cubic perovskite lanthanum aluminate
functional: HSE03
calculated minimum direct band gap: 4.747 eV
measured: LaAlO3 (perovskite, R-3c): band gap = 5.6 eV

Ga4TeSe3 [P3m1], +2.4% biaxial strain in the (0001) plane, other dimensions held
functional: PBE+D3(BJ)
remark: doubtful: the gap is so narrow that the bands may be crossed or inverted
calculated minimum direct band gap: 0.130 eV

TiHfSrBaO6 [P4/nmm], biaxial ε_∥ = -0.75%, (001) plane
functional: HSE06 hybrid DFT
calculated minimum direct band gap: 3.342 eV

tin carbide [P63mc]
functional: DFT-LDA
calculated minimum direct band gap: 0.850 eV

HgF2 [Fm-3m], at 10 GPa
functional: GLLB-SC
calculated minimum direct band gap: 3.039 eV

Sb2Te2ClI [P3m1]
functional: HSE06 hybrid DFT
calculated minimum direct band gap: 0.977 eV

Ge3SeTe2 [C2/m], at 3 GPa
functional: HSE03
calculated minimum direct band gap: 0.236 eV

tetragonal magnesium fluoride, [100] axis strained by -4.5%, remaining dimensions unchanged
functional: DFT (PBEsol)
calculated minimum direct band gap: 7.221 eV
measured: unstrained MgF2 (P42/mnm): band gap = 12.4 eV (reflectance)

WMo3S8 [Imm2], biaxial ε_∥ = -2%, (010) plane
functional: rev-vdW-DF2
calculated minimum direct band gap: 1.385 eV

Na2K3Cl5 [Immm], -0.5% uniaxial deformation along [010]
functional: DFT (PBEsol)
calculated minimum direct band gap: 4.982 eV

GaAl2N3 [Cm], +1% biaxial strain in the (001) plane
functional: DFT-LDA
calculated minimum direct band gap: 3.115 eV
measured: GaAl2N3 (alloy, P63mc): band gap = 4.87 eV (film, optical transmittance and reflectance)

boron nitride [Fmm2], [010] axis strained by +2%, remaining dimensions unchanged
functional: HSE06@PBE
calculated minimum direct band gap: 5.925 eV
measured: BN (hexagonal (h-BN), P63/mmc): smallest direct gap = 6.4 eV (film, 300 K, photocurrent spectroscopy)

pyrochlore yttrium zirconate, biaxially strained by -2.4% in the (001) plane, cell otherwise fixed
functional: r2SCAN+rVV10
calculated minimum direct band gap: 3.153 eV

AlIn2Sc2N5 [I4mm]
functional: DFT (PBE)
calculated minimum direct band gap: 0.546 eV

VTa3O10 [Pm], at 5 GPa
functional: HSE06 hybrid DFT
calculated minimum direct band gap: 3.196 eV

TiCa2SiO6 [P4/mmm], -2.25% uniaxial deformation along [001]
functional: DFT (PBEsol)
calculated minimum direct band gap: 2.371 eV